Simulation summary

* Zn<sub>2</sub>Ru<sub>2</sub>B (Cmcm), (010) slab: r2SCAN work function 3.9 eV
* Tm5In3 (P63/mcm), (10-11) surface: r2SCAN work function 3.4 eV
* GaRh<sub>3</sub>La<sub>2</sub> (R-3m), (11-23) slab: r2SCAN work function 3.1 eV
* 2H-TaSe2 (P63/mmc), (0001) surface: vdW-DF3-opt2 work function 5.6 eV; vs observed: TaSe2 (P63/mmc): work function 5.5 eV (film, 4 layers, in-situ ultraviolet photoemission)
* SiTe (silicon monotelluride) (P-3m1), (0001) slab: r2SCAN+rVV10 work function 4.0 eV
* Er<sub>3</sub>GeN<sub>2</sub> (P6<sub>3</sub>/mmc), (10-10) slab: r2SCAN work function 2.7 eV
* Ni<sub>4</sub>Si (I4/m), (121) slab, treated as non-magnetic: r2SCAN work function 5.1 eV
* Hg<sub>2</sub>CuTe<sub>3</sub> (Imm2), (110) slab: r2SCAN+rVV10 work function 4.9 eV
* AuHf (P4/nmm), (001) slab: r2SCAN work function 4.7 eV
* Hf2NbAl (Cmcm), (041) surface: r2SCAN work function 3.9 eV
* Bi<sub>4</sub>K<sub>5</sub> (C2/m), (100) slab: r2SCAN+rVV10 work function 2.2 eV
* OsMo<sub>5</sub>Nb<sub>6</sub> (Immm), (112) slab: r2SCAN work function 4.0 eV
* AlPtCa (Pnma), (201) slab: r2SCAN work function 3.4 eV
* Nd3Te2 (Pnma), (100) surface: r2SCAN work function 3.2 eV
* InBe<sub>2</sub>Zr<sub>2</sub> (P4/mbm), (201) slab: r2SCAN work function 4.0 eV
* AuNiZr (Pnma), (001) slab, treated as non-magnetic: r2SCAN work function 4.7 eV
* InV<sub>2</sub>N (P6<sub>3</sub>/mmc), (0001) slab: PBEsol work function 4.3 eV
* OsIrAl2 (Fm-3m), (111) surface: r2SCAN work function 4.9 eV
* HfAsS (Immm), (011) slab: r2SCAN+rVV10 work function 4.9 eV
* Ga<sub>5</sub>CoSc (P4/mmm), (102) slab, treated as non-magnetic: r2SCAN work function 4.4 eV
* GaMn<sub>5</sub> (C2/m), (011) slab: r2SCAN work function 3.7 eV
* Hf<sub>3</sub>K<sub>2</sub>Se<sub>6</sub> (C2/m), (130) slab: r2SCAN work function 3.2 eV
* Zr<sub>4</sub>ScN<sub>5</sub> (I4/m), (310) slab: r2SCAN work function 2.0 eV
* In<sub>9</sub>Cu<sub>11</sub> (P2/m), (11-4) slab: r2SCAN work function 4.4 eV
* SnMn<sub>3</sub>N antiperovskite, (111) slab: r2SCAN work function 4.5 eV
* Pd<sub>20</sub>Sb<sub>7</sub> (R-3), (21-31) slab: r2SCAN+rVV10 work function 4.7 eV
* Nb<sub>4</sub>PdCo<sub>2</sub>S<sub>12</sub> (C2/m), (40-3) slab, treated as non-magnetic: r2SCAN work function 6.0 eV
* Ga<sub>2</sub>Ni<sub>4</sub>Li<sub>3</sub> (P-3m1), (0001) slab, treated as non-magnetic: r2SCAN work function 2.6 eV
* TaRu<sub>2</sub>Ge (I4/mmm), (100) slab: r2SCAN+rVV10 work function 4.5 eV
* Bi<sub>3</sub>CuZr<sub>5</sub> (P6<sub>3</sub>/mcm), (21-30) slab: PBEsol work function 4.0 eV
* BaPdAs2 (Cmcm), (111) surface: r2SCAN work function 3.8 eV
* V5Ge3 (I4/mcm), (001) surface: r2SCAN+rVV10 work function 4.1 eV